Computed values

- VWCN [P3m1]: PBEsol atomic volume 9.5 Å3/atom
- In4Au5AgSb4 [P-1, no. 2], under biaxial strain of +1% in the (100) plane: r2SCAN atomic volume 24.4 Å3/atom
- Ca6SSe3Te2 [C2/m, no. 12]: SevenNet-l3i5 (machine-learned potential) ΔH_f -1.89 eV per atom
- NiNb3O8 [Cm, no. 8]: PBEsol ΔH_f -2.32 eV per atom
- CdCl2-type CoCl2: rev-vdW-DF2 bulk modulus 27 GPa; vs expt.: bulk modulus = 22.9 GPa
- Ga2Au2Pd3 [C2/m, no. 12], -3% strain along [001], no Poisson relaxation: HSE06 calculated E_g 0.00 eV
- C2N2O6S2 [C2/c, no. 15], at 1.5 GPa: LDA electron effective mass 3.24 m_e
- Sn2Si11C [Imm2, no. 44]: PBEsol atomic volume 20.1 Å3/atom
- NaSnF2Cl [P21/m]: PET-MAD-S 1.6 (machine-learned potential) G_VRH 8.82 GPa, Hill Young's modulus E_H 23.91 GPa, Voigt-Reuss-Hill Poisson ratio ν_VRH 0.356, longitudinal acoustic velocity (polycrystalline average) 3.250 km/s, S-wave velocity of the polycrystalline material 1.538 km/s, θ_D from elastic constants 192.5 K
- MgPbP2 [I-42d], +1.6% uniaxial strain along [001]: GAM atomic volume 27.0 Å3/atom
- In2Pt [I4/mcm, no. 140]: SCAN+rVV10 density of electronic states g(E) within roughly 0.4 eV on either side of the Fermi level 0.368 states/eV per atom
- wurtzite-stannite Cu2MgSiS4, under biaxial strain of -0.5% in the (001) plane: r2SCAN atomic volume 18.5 Å3/atom; vs expt.: unstrained Cu2MgSiS4 (Pmn21): volume = 18.83 Å³/atom (293 K, diffraction)
- Ca3GeO5 [P-43m], -1.5% biaxial strain in the (001) plane: r2SCAN electron effective mass 0.43 m_e
- SnMn2ZnO6 [R3, no. 146], ferromagnetic: r2SCAN+rVV10 electron effective mass 0.76 m_e
- CoSmGe [P4/nmm, no. 129]: PBEsol atomic volume 18.4 Å3/atom
- ordered Sr0.5Ca0.5Sn0.5Ge0.5Se2 [P1, no. 1]: HISS (remark: doubtful: it includes the strain energy of another functional's geometry) E − E(P2/m ordering) -39.46 meV/atom